First-principles data

We ran OFR2 on Co2B (space group No. 140) and found that its magnetic moment is 0.76 μB/atom. In the lab, it shows a net moment of 0.54 μB/atom (at a low temperature, by magnetometry, on a single crystal).

We ran r²SCAN on NbPd (space group No. 129) and found that its a-axis length is 3.311 Å, its unit-cell parameter c is 6.038 Å, its D_calc is 10.00 g/cm³ and its average nearest-neighbor distance is 2.704 Å.